First-principles data

1. Cd2ZnF6 (Immm), at 6 GPa: GLLB-SC (remark: doubtful) hole effective mass (harmonic mean over directions) 3.243 m_0
2. ScIn₃O₆ (#146): PBE0 calculated VBM–CBM gap 4.2 eV
3. TaO₂ (tantalum dioxide) (#225), at 6 GPa: DFT (PBEsol) mean atomic volume 10 Å3/atom [observed: TaO2 (I41/a) at ambient pressure: volume = 11.31 Å³/atom (diffraction)]
4. YGaN₂ (#166): rev-vdW-DF2 mean atomic volume 12 Å3/atom